KMo2O4 (P-1, triclinic) by DFT-r2SCAN → bulk modulus B_0 92 GPa
Mg2SiO4 (magnesium orthosilicate) (Fd-3m, cubic) by DFT-HSE06 → calculated direct gap E_g^dir 7.00 eV; vs measured: Mg2SiO4 (forsterite, Pnma): band gap 8.7 eV (300 K, normal-incidence specular reflectance)
TcZn3In8Sn4Sb16 (P-4m2, tetragonal) by r2SCAN+rVV10 → bulk modulus B_0 48 GPa
Rb12Zn17SnS24 (C2, monoclinic) by DFT-r2SCAN → bulk modulus B_0 31 GPa
HgGe10 (P6/mmm) by r2SCAN+rVV10 → mean atomic volume 23.5 Å³ per atom
Co2WN3 (Cmc21, orthorhombic) by DFT-r2SCAN → net spin moment 0.34 μB per atom
SiS2 (P21/c) by r2SCAN+D4 → mean atomic volume 23.8 Å³ per atom; vs measured: SiS2 (I-42d): volume 21.34 Å³/atom (diffraction)
NbIrPt6B (P4/mcc, tetragonal) by r2SCAN+rVV10 → shear modulus 45 GPa, Young's modulus 127 GPa
LiMgCuAl (F-43m, cubic) by DFT-r2SCAN → ΔE_f -0.20 eV atom⁻¹
AcBiO2Te(110) slab (Cmcm, orthorhombic) by r2SCAN+rVV10 → E_vac − E_VBM 4.85 eV
La5Sc3Ti3O18 (P-1), (010) surface by DFT-r2SCAN → surface energy σ 1.15 J/m^2
ScCoRuSi (F-43m, cubic), compare: mixture by DFT-PBEsol → V_PBEsol 12.96 Å³ per atom, PBEsol formation energy -0.696 eV atom⁻¹
Ca6Ga2O (P21/c, monoclinic) by DFT-r2SCAN → mean atomic volume 26.4 Å³ per atom
wurtzite indium arsenide (P63mc, hexagonal), start: HSE06 by GW (G₀W₀@HSE06) → calculated electronic band gap 0.59 eV; vs measured: InAs (wurtzite, P63mc): band gap 0.44 eV (nanostructure, 300 K, polarized photocurrent spectroscopy)
SrNb3F9 (P-1, triclinic) by evGW0 from r2SCAN → evGW0 direct band gap 3.45 eV
BaWS4 (Pnma, orthorhombic) by r2SCAN+rVV10 → calculated density 4.54 g/cm^3, crystal binding energy relative to isolated atoms 5.06 eV atom⁻¹
CuBe2GaSe4 (I-4) by DFT-r2SCAN → ΔE_f -0.74 eV atom⁻¹
HfSn2(10-11) slab (P6222, hexagonal) by DFT-r2SCAN → surface energy σ 1.11 J/m^2
FePd8 (Immm) by DFT-r2SCAN → calculated electronic band gap 0.00 eV
V2TcSi (F-43m, cubic) by DFT-PBEsol → net spin moment 0.00 μB per atom
Sc15VRu8Pt8 (F-43m, cubic) by DFT-r2SCAN → bulk modulus B_0 161 GPa
Li3Cu (Fm-3m, cubic) by DFT-PBEsol → net spin moment 0.00 μB per atom
GaTaO4 (gallium tantalate) (I41md, tetragonal) by r2SCANh → mean atomic volume 10.8 Å³ per atom
KSrMg2Sn2 (P4/nmm, tetragonal) by r2SCAN+rVV10, for its lowest face → specific surface energy 0.20 J/m^2, work function 2.24 eV
Ba2Mg2Pd3Ag12 (R-3m, rhombohedral) by r2SCAN-L → ΔE_f -0.23 eV atom⁻¹
Mg5ZnO6 (C2/m) by DFT-r2SCAN → calculated electronic band gap 4.49 eV
CsGd2AlTa2O10 (P21/c, monoclinic) by r2SCAN+rVV10 → max. atomic moment 6.86 μB, volume magnetization μ_0M 0.00 T, energy advantage of parallel spin alignment over the best alternative arrangement -2 meV per magnetic atom
Sc2AsS (R-3m, rhombohedral) by DFT-r2SCAN → calculated density 4.27 g/cm^3, energy relative to competing phases 6 meV per atom, crystal binding energy relative to isolated atoms 5.34 eV atom⁻¹, D(E_F) 0.37 per eV per atom
V3W13SnAs (P4mm, tetragonal) by DFT-r2SCAN → Wulff shape elongation 1, relative area of the most exposed facet family in the Wulff construction 69 %
BaMg2Cl6 (P-31m, trigonal) by DFT-HSE06 → calculated electronic band gap 6.85 eV
BaSiF6 (barium hexafluorosilicate) (R-3m, rhombohedral) by DFT-r2SCAN → calculated density 4.44 g/cm^3, energy relative to competing phases -159 meV per atom, crystal binding energy relative to isolated atoms 5.34 eV atom⁻¹; vs measured: density 4.29 g/cm³ (294 K)
CuMg3AlTe5 (P3m1, trigonal), NSP calculation by r2SCAN+rVV10 → mean atomic volume 26.9 Å³ per atom